DFT results

Within DFT (r2SCAN), cubic aluminum in No. 227 (without spin polarization) is found to have a volume of 16.7 Å³ per atom. In experiments on Al (Fm-3m), the volume is 16.60 Å³/atom (diffraction).
Within r2SCAN+U+rVV10, monoclinic TlCu(SO₄)(OH) in No. 11 is found to have a volume of 12.5 Å³ per atom. Experimentally, it has a volume of 12.96 Å³/atom (diffraction).
cubic CrTi₁₅N₁₆ in No. 229 was studied in DFT (r2SCAN), where its volume equals 9.4 Å³ per atom.
Within r2SCAN+rVV10, triclinic Zn₃Al₂Te₆ in No. 1 is found to have a volume of 29.6 Å³ per atom.
Ge8Te7S in P-1 was studied in r2SCAN+D4, where its volume equals 28.0 Å³ per atom.
orthorhombic ScW₁₅Rh₄₈ in No. 42 was studied in DFT (r2SCAN), where its volume equals 14.1 Å³ per atom.
Within DFT (r2SCAN), orthorhombic Ba₂YInTe₅ in No. 36 is found to have a volume of 37.2 Å³ per atom. When Ba2YInTe5 (Cmc21) is measured, the volume is 35.49 Å³/atom (153 K, diffraction).
B2 iron monoaluminide (without spin polarization) was studied in DFT (r2SCAN), where its volume equals 11.5 Å³ per atom. When FeAl (Pm-3m) is measured, the volume is 12.32 Å³/atom (diffraction).
rhombohedral Cd₁₂Zn₄TeS₁₅ in No. 160 was studied in r2SCANh, where its volume equals 24.2 Å³ per atom.
Within DFT (r2SCAN), orthorhombic CaNi₂Cu₃ in No. 65 is found to have a volume of 14.0 Å³ per atom.
Within DFT (r2SCAN), Cu2MgO4 in I41/a is found to have a volume of 9.6 Å³ per atom.
Within DFT (r2SCAN), Y2RuIn in Fm-3m is found to have a volume of 22.9 Å³ per atom.
monoclinic Sc₆Te₂S₃ in No. 12 was studied in DFT (r2SCAN), where its volume equals 22.0 Å³ per atom.
orthorhombic neodymium tritelluride in No. 63 was studied in rev-vdW-DF2, where its volume equals 31.2 Å³ per atom. As measured, NdTe3 (Ama2) has a volume of 30.64 Å³/atom (diffraction).
monoclinic LiCu₇Ge₈O₈N₈ in No. 8 was studied in r2SCANh, where its volume equals 12.9 Å³ per atom.
Within DFT (r2SCAN), orthorhombic LaGeSb in No. 63 is found to have a volume of 27.4 Å³ per atom.
Within r2SCAN+U, cubic cesium manganese fluoride in No. 221 is found to have a volume of 16.3 Å³ per atom.
Hg8Cd7MoTe8Se8 in P1 was studied in r2SCAN+rVV10, where its volume equals 31.3 Å³ per atom.
Within DFT (r2SCAN), orthorhombic GdCo₂Ni₂B in No. 65 is found to have a volume of 12.4 Å³ per atom.
Within DFT (r2SCAN), tetragonal Mg₃Rh₄Al in No. 123 is found to have a volume of 14.3 Å³ per atom.
α-Bi₂O₂(SeO₃) was studied in DFT (r2SCAN), where its volume equals 16.2 Å³ per atom. In experiments on it, the volume is 15.91 Å³/atom (293 K, diffraction).
W2NiB2 in Immm was studied in DFT (r2SCAN), where its volume equals 10.2 Å³ per atom.
Within DFT (r2SCAN), Y2GaGe in P21/m is found to have a volume of 23.2 Å³ per atom.
monoclinic LiUNbO₆ in No. 14 was studied in DFT (r2SCAN), where its volume equals 13.6 Å³ per atom.